With MACE-MPA-0 (machine-learned potential), we obtain for AsNO in Cc an atomic volume of 16.1 Å³/atom.
Calculations on Au3Hf2Pd in P4mm with optPBE-vdW yield an atomic volume of 18.4 Å³/atom.
With DFT (r2SCAN), we obtain for CdO8SnZn5 in Immm an atomic volume of 11.3 Å³/atom.
With DFT-PBEsol, we obtain for Ag2CaGeSi in I4mm an atomic volume of 19.1 Å³/atom.
Calculations on ordered BaLaSb0.5As0.5 in Cmcm with DFT (r2SCAN) yield an atomic volume of 36.3 Å³/atom.
With r²SCAN+rVV10, we obtain for Ge2I6Sr in C2/m an atomic volume of 39.2 Å³/atom.
When AgIn2 (I4/mcm) is measured, the volume is 22.17 Å³/atom (diffraction). Calculations on phi-AgIn2 in I4/mcm with DFT-PBEsol yield an atomic volume of 21.8 Å³/atom.
Calculations on ordered Ta0.5Nb0.5Pd3 in P-6m2 with LAK yield an atomic volume of 16.2 Å³/atom.
With SevenNet-0 (machine-learned potential), we obtain for Fe6Ti7 in R-3m an atomic volume of 13.4 Å³/atom.
Calculations on FeGeNbScSi in Cm with DFT-PBEsol yield an atomic volume of 15.3 Å³/atom.
Experiment gives Cu2CdGeS4 (Pmn21) a volume of 19.85 Å³/atom (diffraction). With DFT (r2SCAN), we obtain for stannite copper cadmium germanium sulfide an atomic volume of 19.8 Å³/atom.
Calculations on InRhF6 in C2/m with PET-MAD-S 1.6+D3(BJ) (machine-learned potential) yield an atomic volume of 13.0 Å³/atom.
Calculations on Ag2Al6Co3Ni in I4mm with MACE-MPA-0 (machine-learned potential) yield an atomic volume of 13.1 Å³/atom.
Calculations on PdNiSb4 in P21/c with DFT-PBEsol yield an atomic volume of 21.2 Å³/atom.
With PET-OMat-S (machine-learned potential), we obtain for tetragonal Al3CePd an atomic volume of 19.8 Å³/atom.
With PET-OMat-S (machine-learned potential), we obtain for NpI3 in P63/m (remark: not the ground state) an atomic volume of 39.5 Å³/atom.
Calculations on ordered Hf0.5Ti1.5CrIr in I4mm with optPBE-vdW yield an atomic volume of 15.1 Å³/atom.
With DFT-PBEsol, we obtain for Co5Pd in P4/mmm an atomic volume of 11.2 Å³/atom.
In the lab, Nb2O5 (C2/c) shows a volume of 11.91 Å³/atom (diffraction). Calculations on Nb2O5 (niobium pentoxide) in P2_1/m with HSE06+D3 yield an atomic volume of 12.9 Å³/atom.
With PET-OMat-S (machine-learned potential), we obtain for AgAu7CuSn2 in Cm an atomic volume of 19.3 Å³/atom.
Calculations on ordered Sn0.6Si0.1Ge0.3 in Imm2 with DFT-PBEsol yield an atomic volume of 29.1 Å³/atom.
Calculations on PtSr2Zn in P2_1/m with PET-OMAD-S (machine-learned potential) yield an atomic volume of 27.4 Å³/atom.
Calculations on Al2C2NbZr3 in P3m1 with DFT-PBEsol yield an atomic volume of 16.2 Å³/atom.
With hybrid DFT (HSE06), we obtain for CsBr3 (cesium tribromide) in Pnma an atomic volume of 42.6 Å³/atom.